Calculated properties

crystal & symmetry & system & functional & remark & result & experiment \\
\hline
monoclinic CuGaW$_2$O$_8$ & No. 3 & $\mathrm{N_{O}}$ (site 3 of 4), 6.25% N & r2SCAN & - & total spin moment m$_s$ of the cell 1 μB; highest spin moment of any atom 0.462 μB & - \\
Ni2TlSe2 & I4/mmm & - & MACE-MPA-0 (machine-learned potential) & - & heat of formation -0.3 eV per atom & - \\
CuPt-ordered InGaP$_2$ & - & (11$\bar{2}$0) surface plane, 8.1 Å film & MACE-MPA-0 (machine-learned potential) & - & surface energy γ 0.6 J/m² & - \\
fluorite-type CoSi2 & Fm-3m & (111) surface, 18.4 Å film & optB86b-vdW & doubtful: it includes the strain energy of another functional's geometry & surface energy γ 1.8 J/m² & - \\
wurtzite zinc telluride & No. 186 & (10$\bar{1}$0) surface plane, 11.1 Å film & HSE06@PBE & - & conduction band minimum below the vacuum level 3.1 eV & ZnTe (F-43m): electron affinity 3.53 eV \\
MnWO4 & P2/c & (001) surface, 7.5 Å film & r2SCAN & - & conduction band minimum below the vacuum level 4.3 eV & - \\
rhombohedral germanium(II) selenide & - & - & r2SCAN & - & computed bandgap 0.5 eV & GeSe (orthorhombic, Pnma): band gap 1.16 eV \\
InGa3Te4 & P3m1 & neutral Te interstitial, 32-atom cell, from the pure elements & PET-OMat-S+D3(BJ) (machine-learned potential) & - & defect formation energy 1.3 eV & - \\
trigonal Na$_3$Li$_3$Sb$_2$ & No. 156 & - & MACE-MPA-0 (machine-learned potential) & - & heat of formation -0.5 eV per atom & - \\
Ba2LaTaO6 & R-3 & N substituting for O, 8.33% N & RPBE & - & total spin moment m$_s$ of the cell 1 μB; highest spin moment of any atom 0.801 μB & - \\
tetragonal TiSnO$_4$ & No. 119 & (100) surface plane, 5.8 Å film & PBEsol+U & - & computed smallest direct gap 2.309 eV & - \\
monoclinic Sn$_2$STe & No. 8 & (010) surface plane, 8.5 Å film & HSE06 & - & computed smallest direct gap 1.198 eV & - \\